First-principles data

crystal & symmetry & method & result & measured \\
\hline
CdCaSe2 & P3m1 & r2SCAN+rVV10 & computed minimum vertical gap between the valence and conduction bands 1.52 eV & - \\
K2NaTlSn2O6 & Cm & HSE06 & computed minimum vertical gap between the valence and conduction bands 3.50 eV; computed electronic band gap E_g with SOC included 3.42 eV & - \\
K4O5S & P21/m & HSE06 & computed minimum vertical gap between the valence and conduction bands 3.10 eV & - \\
wolframite-type MoNiO4 & - & HSE06 & computed minimum vertical gap between the valence and conduction bands 3.23 eV; computed electronic band gap E_g with SOC included 3.15 eV & band gap 1.7 eV (polycrystal, 295 K, optical reflectance edge) \\
Cd(ClO4)2 & Pa-3 & HSE06 & computed minimum vertical gap between the valence and conduction bands 5.28 eV; theoretical density 3.31 g/cm3; E_compound − E_competing phases 232 meV per atom & - \\
K12BiNb3O16 & R3m & HSE06 & computed minimum vertical gap between the valence and conduction bands 3.57 eV & - \\
Hf3MnSe7 & Pnma & HSE06 & computed minimum vertical gap between the valence and conduction bands 1.33 eV & - \\
ordered BaGe1.5Si0.5 & Pnma & HSE06 & computed minimum vertical gap between the valence and conduction bands 1.22 eV & - \\
Al3KAs2S2 & I-4m2 & HSE06 & computed minimum vertical gap between the valence and conduction bands 2.53 eV & - \\
SrCaSi & Pnma & HSE06 & computed minimum vertical gap between the valence and conduction bands 0.86 eV; computed electronic band gap E_g with SOC included 0.85 eV & - \\
BaNb2O11P2 & R-3m & r2SCAN & computed minimum vertical gap between the valence and conduction bands 2.48 eV & band gap 3.55 eV (powder, UV/Vis spectroscopy) \\
ordered Mg0.5Zn0.5O & Imma & HSE06 & computed minimum vertical gap between the valence and conduction bands 4.80 eV; theoretical density 5.30 g/cm3; E_compound − E_competing phases 61 meV per atom & Mg0.5Zn0.5O (alloy, P63mc): band gap 4.5 eV (film) \\
LaSiCN & I212121 & HSE06 & computed minimum vertical gap between the valence and conduction bands 1.48 eV; theoretical density 5.85 g/cm3; E_compound − E_competing phases 297 meV per atom & - \\
SrCa3SiTe2 & C2 & HSE06 & computed minimum vertical gap between the valence and conduction bands 1.74 eV & - \\
ordered Ge0.75Si0.25O2 & P3221 & HSE06 & computed minimum vertical gap between the valence and conduction bands 5.89 eV; theoretical density 3.76 g/cm3; E_compound − E_competing phases 17 meV per atom & - \\
Y3AsTe3 & I4132 & HSE06 & computed minimum vertical gap between the valence and conduction bands 0.53 eV; computed electronic band gap E_g with SOC included 0.24 eV & - \\
MgCs2S3 & P21/c & HSE06 & computed minimum vertical gap between the valence and conduction bands 3.47 eV & - \\
Ti2MgO3 & R-3m & HSE06 & computed minimum vertical gap between the valence and conduction bands 1.18 eV & - \\
K2TiO4 & Cmcm & HSE06 & computed minimum vertical gap between the valence and conduction bands 4.16 eV; theoretical density 3.02 g/cm3; E_compound − E_competing phases 104 meV per atom & - \\
Ti2HfO6 & C2/m & HSE06 & computed minimum vertical gap between the valence and conduction bands 4.89 eV; computed electronic band gap E_g with SOC included 4.66 eV & - \\
AlGa5O9 & P-3 & HSE06 & computed minimum vertical gap between the valence and conduction bands 5.33 eV & - \\
NbCu2CsS4 & P2221 & HSE06 & computed minimum vertical gap between the valence and conduction bands 3.05 eV; computed electronic band gap E_g with SOC included 2.84 eV & - \\
In2CaS4 & Cccm & HSE06 & computed minimum vertical gap between the valence and conduction bands 3.25 eV & In2CaS4 (Fd-3m): band gap 1.98 eV \\
BaCaTe2 & P-3m1 & HSE06 & computed minimum vertical gap between the valence and conduction bands 2.70 eV; computed electronic band gap E_g with SOC included 1.76 eV & - \\